MnGa4 (space group #229) by revPBE+D3 -> lattice constant a 5.526 Å [experiment: a = 5.596 Å (cubic PtHg4 type, 300 K, powder X-ray diffraction)]
orthorhombic Al2W3O12 by DFT (LDA) -> lattice constant a 12.467 Å, lattice parameter b 8.996 Å, cell parameter along the c axis 9.082 Å